Computed values

PBEsol run on orthorhombic InAgAsCl in I2₁2₁2₁, #24 finished: lattice parameter a = 6.124 Å, length of lattice vector b = 6.552 Å, lattice constant c = 10.83 Å, crystal density = 5.092 g/cc, mean nearest-neighbour distance = 2.562 Å, minimum first-shell distance around Cl = 2.679 Å
PBE+D3(BJ) run on tetragonal TaAs₂ in I4/mmm, #139 finished: computed energy band gap = 0.00 eV
PET-OMat-S (machine-learned potential) run on Ti3Hf3Al2C4 in P-3m1 (remark: without LO-TO splitting) finished: highest optical phonon frequency at Γ = 631 cm⁻¹
r2SCAN run on tetragonal GeSi₉ in I4̄m2, #119 finished: harmonic average of the effective mass of holes over crystal directions = 0.209 mₑ
r2SCAN run on Sr2PdWO6 in Fm-3m, on the lattice of Sr2NiWO6 finished: mean nearest-neighbour distance = 2.085 Å, mean bond length between the Pd site and its 6 nearest neighbours = 2.061 Å
PBEsol run on tetragonal Cu₃Fe in P4/mmm, #123, ε_biax = +1.2% in the (001) plane finished: N(E) within ~0.4 eV of E_F = 1.052 states/eV per atom, maximum atom-resolved spin moment = 2.698 μB, total energy per atom referenced to zero strain = 1.867 meV atom⁻¹, half-trace of the in-plane stress tensor (compression negative) = 1.749 GPa
HSE06@PBE run on W2MoS3Se3, sheet, +2.4% uniaxial strain in its plane, at right angles to a shortest lattice vector (remark: doubtful) finished: electron affinity χ = 3.30 eV
PBEsol run on alpha-Sr₃P₂O₈, -1% [112̄0] uniaxial strain finished: harmonic average of the effective mass of holes over crystal directions = 1.947 mₑ, total energy per atom referenced to zero strain = 0.496 meV atom⁻¹, uniaxial stress σ (positive in tension) = -1.213 GPa
PBE run on PbZnTe2 in R-3m finished: lowest ω_opt(Γ) (< 0 if imaginary) = 38.81 cm⁻¹
r2SCAN run on Ti2Pt2GeSi in Pmn21, -1% uniaxial strain along [010] (remark: doubtful: the average over energy may be far from the value at the Fermi level itself, and can even change the other way) finished: N(E) within ~0.4 eV of E_F = 0.392 states/eV per atom
r2SCAN run on hexagonal Au₃Sb in P6̄m2, #187 (remark: doubtful: it includes the strain energy of another functional's geometry) finished: energy relative to the Pmm2 phase = 67.45 meV atom⁻¹
r2SCAN run on orthorhombic Sn₃SiGe₂ in Imm2, #44, ε_biax = -2% in the (001) plane (remark: doubtful) finished: N(E) within ~0.2 eV of E_F = 0.052 states/eV per atom
LDA run on Al3Ta3N8 in P-6, at 15 GPa finished: lattice parameter a = 7.945 Å, lattice constant c = 3.197 Å, crystal density = 6.991 g/cc, mean nearest-neighbour distance = 1.832 Å
SevenNet-0 (machine-learned potential) run on zinc-blende HgS finished: cell volume per atom = 27.1 Å³ per atom [measured: volume 25.05 Å³/atom (diffraction)]
PW91 run on orthorhombic VTa₂ZrN₄ in Cmmm, #65, P = 3 GPa finished: N(E) within ~0.2 eV of E_F = 0.458 states/eV per atom, spin polarization around the Fermi energy = 16.70 %, maximum atom-resolved spin moment = 1.325 μB
AM05 run on monoclinic Al₃InCd₂O₈ in Cm, #8 (remark: doubtful: it includes the strain energy of another functional's geometry) finished: enthalpy of formation = -2.02 eV per atom